| compound | symmetry | functional | result | experiment |
|---|---|---|---|---|
| monoclinic ordered Ga₀.₇₅Al₀.₂₅N | Pm, No. 6 | HSE | computed least direct gap 3.72 eV | Ga0.75Al0.25N (alloy, P63mc): band gap = 3.95 eV (film, 106 nm, 300 K, spectroscopic ellipsometry) |
| C12H7O3F | P-1 | G0W0@r2SCAN, before the exciton | computed band gap by G0W0, before the exciton 5.15 eV | - |